{"compound": "NaH6PO6", "space_group": "P212121", "system": "at 7.5 GPa", "method": "r²SCAN", "volume [Å³/atom]": 8, "observed": "NaH6PO6 (P212121) at ambient pressure: volume 9.77 Å³/atom (diffraction)"}
{"compound": "NbIr₂", "space_group": "Cmcm", "method": "PBEsol", "volume [Å³/atom]": 15}
{"compound": "ordered Na₀.₅Rb₀.₅LaO₂", "space_group": "P6̄m2", "method": "OFR2", "volume [Å³/atom]": 18}
{"compound": "Al2B2N3As", "space_group": "Imm2", "method": "r2SCAN+rVV10", "volume [Å³/atom]": 12}
{"compound": "TiRu₃Al₅", "space_group": "Imm2", "method": "r²SCAN", "volume [Å³/atom]": 17}
{"compound": "Ba₂YInAg₂S₂Se₄", "space_group": "C2/m", "method": "r²SCAN", "volume [Å³/atom]": 26}
{"compound": "ZnZrF6", "space_group": "P-31c", "method": "OFR2", "volume [Å³/atom]": 13}
{"compound": "Hf₂TiBi", "space_group": "Cmcm", "method": "PBEsol", "volume [Å³/atom]": 22}